DFT results

According to r2SCAN meta-GGA, Ba3O2(O2) [Cmcm] has a V/N of 19.4 A^3/atom.
At the r2SCAN meta-GGA level, Fe5Pt4Au [P4/mmm] shows a V/N of 14.1 A^3/atom.
At the r2SCAN meta-GGA level, ZrNbMn2FeSi [Cmc21] shows a V/N of 14.3 A^3/atom.
At the r2SCAN meta-GGA level, Li3MgScZrN4 [Cm] shows a V/N of 10.4 A^3/atom.
At the r2SCAN+rVV10 level, SrTaCN [P4/nmm] shows a V/N of 16.0 A^3/atom.
At the r2SCAN meta-GGA level, Pd15PtGe5Te6 [Cm] shows a V/N of 18.5 A^3/atom.
According to r2SCANh, Bi12In19GaO48 [C2] (no spin) has a V/N of 14.6 A^3/atom.
At the r2SCAN meta-GGA level, pyrite-type SnN2 shows a V/N of 11.0 A^3/atom.
According to r2SCAN meta-GGA, Hf8Ti24CuC20S16 [R3m] has a V/N of 13.3 A^3/atom.
At the r2SCAN meta-GGA level, Ba5In3HfTa3O18 [C2/m] shows a V/N of 14.2 A^3/atom.
Measurements on NaVO3 (Cc) find a volume of 13.74 Å³/atom (diffraction). At the r2SCAN+U level, α-NaVO3 [C2/c] shows a V/N of 13.9 A^3/atom.
Measurements on CaTa2O6 (Pnma) find a volume of 12.41 Å³/atom (diffraction). At the r2SCAN meta-GGA level, CaTa2O6 [Pnma] shows a V/N of 12.4 A^3/atom.
At the r2SCAN meta-GGA level, Tc3Si [Immm] shows a V/N of 13.5 A^3/atom.
When SrSiO3 (C2/c) is measured, the volume is 14.92 Å³/atom (293 K, diffraction). At the r2SCAN meta-GGA level, cubic perovskite SrSiO3 shows a V/N of 9.8 A^3/atom.
At the r2SCANh level, MgSiAs2 [Pna21] shows a V/N of 23.4 A^3/atom.
According to r2SCAN meta-GGA, Co8Al [I4/mmm] has a V/N of 11.1 A^3/atom.
According to r2SCAN meta-GGA, NiRe2O6 [P4_2/mnm] has a V/N of 10.3 A^3/atom.
At the r2SCAN meta-GGA level, Zn(NH2)F [Pmm2] shows a V/N of 9.4 A^3/atom.
At the r2SCAN meta-GGA level, garnet-type Ca3Lu2Ge3O12 shows a V/N of 12.9 A^3/atom.
According to r2SCAN meta-GGA, LaAlI6 [P-1] has a V/N of 49.4 A^3/atom.
According to B3LYP, Ba16ThSn15O48 [Fm-3m] has a V/N of 14.8 A^3/atom.
At the r2SCAN+rVV10 level, CaMg2AlN3 [P6_3mc] shows a V/N of 12.4 A^3/atom.
In the lab, CaMn2O4 (Pbcm) shows a volume of 10.91 Å³/atom (300 K, diffraction). At the r2SCAN+U level, CaMn2O4 [Pnma] shows a V/N of 10.9 A^3/atom.
At the r2SCAN+rVV10 level, Ca2Th2AsSe3 [I4/mmm] shows a V/N of 26.0 A^3/atom.
At the r2SCAN meta-GGA level, CoOs2Au2Al4 [Cmcm] shows a V/N of 13.9 A^3/atom.
At the r2SCAN meta-GGA level, KCuIr2O6 [P-31m] shows a V/N of 15.2 A^3/atom.
At the HSE06 hybrid DFT level, BaGeO3 [P212121] shows a V/N of 17.2 A^3/atom.
At the r2SCAN meta-GGA level, ZrCuGe2 [P4/nmm] shows a V/N of 16.5 A^3/atom.
At the r2SCAN+rVV10 level, Pb2TaF9 [P213] shows a V/N of 18.8 A^3/atom.
According to HSEsol, Y7MoSi8O28 [P1] has a V/N of 12.4 A^3/atom.
At the r2SCAN+rVV10 level, LaBiSe [P4/nmm] shows a V/N of 29.3 A^3/atom.
According to r2SCAN meta-GGA, HfTiTl2 [I4/mmm] has a V/N of 21.0 A^3/atom.